crystal  symmetry  case  observed  theory  remark  result
HfO<sub>2</sub>  P4<sub>2</sub>/nmc  ε_[001] = +1.5%, uniaxial  unstrained HfO2 (monoclinic, P21/c): band gap = 5.7 eV  DFT-PBEsol  -  computed band gap 4.59 eV
Mg<sub>4</sub>SeTe<sub>3</sub>  I-42m  -  -  DFT-PBEsol  -  hole mass (harmonic mean over directions) 0.435 m_e
Pt<sub>2</sub>NiRu  P4/mmm  -  -  PET-OMat-S (machine-learned potential)  -  elastic constant C11 182.0 GPa; elastic constant C12 313.4 GPa; elastic constant C13 165.0 GPa; elastic constant C33 449.8 GPa; elastic constant C44 109.4 GPa
BaB<sub>6</sub>  Pm-3m  -  volume = 11.11 Å³/atom (diffraction)  PET-MAD-S 1.6 (machine-learned potential)  -  volume 11.1 Å³ per atom
KCsCl<sub>2</sub>  R-3m  (0001) biaxial strain, ε = +0.5%  -  DFT-PBEsol  -  strain normal to the (0001) plane -0.548 %
FeCo  Cmmm  -  FeCo (CuZn type, Pm-3m): ordered moment = 3 μB (for Fe, ordered state)  DFT-PBE  -  density of states within about 0.2 eV of the Fermi level 0.856 states/eV per atom; spin polarisation near the Fermi level -64.44 %; largest spin moment on one atom 2.614 μB
TiO<sub>2</sub>  P4<sub>2</sub>/nmc  lattice fixed to that of HfO<sub>2</sub>  unstrained TiO2 (anatase, I41/amd): smallest direct gap = 3.98 eV (experiment quoted from earlier work)  GW (G0W0 from LDA)  -  computed smallest direct gap 3.257 eV
Ga<sub>4</sub>NAs<sub>3</sub>  Cmmm  -  -  DFT-r2SCAN  -  computed band gap 0.00 eV
InNiFeLa<sub>2</sub>  Pbam  -  -  DFT-PBE  -  lattice constant a 7.574 Å; lattice constant b 15.20 Å; lattice constant c 4.077 Å
monoclinic WP<sub>2</sub>  -  (010) biaxial strain, ε = +1%  -  SevenNet-0 (machine-learned potential)  -  energy relative to the unstrained cell 2.157 meV/atom; mean in-plane stress, positive in tension 2.242 GPa
Mo<sub>2</sub>Ti<sub>4</sub>CN  P-3m1  at a pressure of 8 GPa  -  DFT-r2SCAN  -  volume 12.8 Å³ per atom
antiperovskite InSc<sub>3</sub>N  Pm-3m  -  -  revTPSS  -  computed band gap 0.00 eV
LaNiZn2  Cmmm  +3.6% uniaxial strain along [010], other dimensions held  -  DFT-PBEsol  doubtful  energy relative to the unstrained cell 8.920 meV/atom
Pd4Ni3  R-3m  spins ferromagnetic  -  DFT-PBEsol  -  net magnetic moment 0.50 μB per atom
sphalerite ZnSe  -  -  band gap = 2.7 eV (bulk)  GW (G0W0 from LDA)  -  computed band gap 2.02 eV
BiCdLi  F-43m  -  -  vdW-DF-cx  -  Poisson's ratio (Hill average) 0.343; longitudinal speed of sound in a polycrystal 2.775 km/s; transverse speed of sound in a polycrystal 1.355 km/s; elastic Debye temperature 152.3 K
h-BN  P63/mmc  +1% biaxial strain in the (0001) plane  -  TPSS  -  mean electron effective mass 0.52 electron masses
YKS<sub>2</sub>  R-3m  -  a = 4.022 Å (X-ray diffraction)  DFT-PBEsol  -  density 3.183 g/cm³; mean distance to the nearest neighbour 2.842 Å; lattice constant a 3.995 Å; lattice constant c 21.76 Å; mean distance from the K site to its 6 nearest neighbours 3.155 Å
In2SbAlN4  I-4  on the lattice of In2GaAlN4  -  PW91  -  density of states within about 0.2 eV of the Fermi level 0.135 states/eV per atom
rutile GeO<sub>2</sub>  P4<sub>2</sub>/mnm  at a pressure of 5 GPa  GeO2 (P42/mnm) at ambient pressure: static permittivity = 14.5 (single crystal, in the basal plane, infrared reflectance)  DFT-PBEsol  -  static dielectric constant 13.2
2H-MoTe<sub>2</sub>  -  at a pressure of 1.5 GPa  MoTe2 (2H, P63/mmc) at ambient pressure: a = 3.519, c = 13.964 Å (slightly Te-deficient, MoTe2-x with x 0.01-0.1); MoTe2 (P63/mmc) at ambient pressure: density = 7.7 g/cm³  rev-vdW-DF2  -  lattice constant a 3.510 Å; lattice constant c 13.76 Å; density 7.944 g/cm³; mean distance to the nearest neighbour 2.723 Å; shortest distance from Te to its first shell of neighbours 2.723 Å; longest distance from Te to its first shell of neighbours 2.723 Å
Ni<sub>3</sub>RuGe<sub>2</sub>Si<sub>2</sub>  Pm  (001) biaxial strain, ε = -3%  -  MACE-MPA-0 (machine-learned potential)  -  energy relative to the unstrained cell 17.94 meV/atom; mean in-plane stress, positive in tension -7.457 GPa
Sc<sub>5</sub>YN<sub>6</sub>  P-3m1  -  -  DFT (LDA)  -  density of states within about 0.4 eV of the Fermi level 0.045 states/eV per atom
TiNbSi4  F222  -  -  DFT-r2SCAN  -  density of states within about 0.2 eV of the Fermi level 0.240 states/eV per atom